Simulation summary

compound & symmetry & case & measured & functional & result \\
\hline
LuCoMnO4 & R3m & -1.5% biaxial strain in the (0001) plane & - & PBE & highest spin magnetic moment among all atomic sites 3.566 μB; energy difference ΔE with respect to the unstrained lattice 4.177 meV per atom; mean biaxial stress (tension positive) -3.473 GPa \\
tetragonal Mn2SbO6 & P4_2/mnm, no. 136 & - & - & r²SCAN & highest spin magnetic moment among all atomic sites 3.430 μB \\
tetragonal chromium nitride CrN & I4/mmm, no. 139 & (100) biaxial strain, ε = -2.4% & unstrained CrN (orthorhombic antiferromagnetic, Pnma): ordered moment = 2.36 μB (for Cr, neutron diffraction) & PBEsol & highest spin magnetic moment among all atomic sites 1.999 μB; energy difference ΔE with respect to the unstrained lattice 17.11 meV per atom; mean biaxial stress (tension positive) -13.28 GPa \\
monoclinic lithium thallium vanadium oxide Li3TlV2O6 & Pc, no. 7 & - & - & r²SCAN & highest spin magnetic moment among all atomic sites 1.030 μB \\
orthorhombic Cr2PtBC & Cmcm, no. 63 & - & - & PBE & highest spin magnetic moment among all atomic sites 0.290 μB \\
rhombohedral FeF3 & - & (0001) biaxial strain, ε = +3% & unstrained FeF3 (rhombohedral, R-3c): ordered moment = 4.45 μB (for Fe, neutron diffraction) & PBE+U & highest spin magnetic moment among all atomic sites 4.465 μB \\
kalininite (ZnCr2S4) & - & - & - & PBE0 & highest spin magnetic moment among all atomic sites 2.838 μB \\
spinel Ni2GeO4 & - & (001) biaxial strain, ε = +0.75% & unstrained Ni2GeO4 (cubic, Fd-3m): ordered moment = 2.2 μB (for Ni, 4.2 K) & LDA & highest spin magnetic moment among all atomic sites 1.528 μB \\
monoclinic lithium copper iron oxide Li4Cu2Fe2O7 & C2/c, no. 15 & - & - & r²SCAN & highest spin magnetic moment among all atomic sites 4.080 μB \\
monoclinic CsFe4O5F & C2/m, no. 12 & - & - & r²SCAN & highest spin magnetic moment among all atomic sites 3.850 μB \\
orthorhombic strontium nickel oxide Sr4Ni2O7 & Cmce, no. 64 & - & - & PBE+U & highest spin magnetic moment among all atomic sites 1.310 μB \\
HgMnS2 & Cm & - & - & RPBE & highest spin magnetic moment among all atomic sites 4.460 μB \\
cubic manganese platinum phosphide Mn3Pt20P6 & Fm-3m, no. 225 & - & - & PBE & highest spin magnetic moment among all atomic sites 4.250 μB \\
orthorhombic intermetallic Cs3NiGa4 & Pmmn, no. 59 & - & - & PBE & highest spin magnetic moment among all atomic sites 0.000 μB \\
rhombohedral manganese oxide MnO & R-3m, no. 166 & - & ordered moment = 4.7 μB (NaCl type, rhombohedrally distorted, for Mn) & LDA & highest spin magnetic moment among all atomic sites 4.505 μB \\
orthorhombic sodium lithium chromium fluoride NaLiCr2F8 & Immm, no. 71 & (100) biaxial strain, ε = +2.4% & - & HSE06 & highest spin magnetic moment among all atomic sites 2.405 μB \\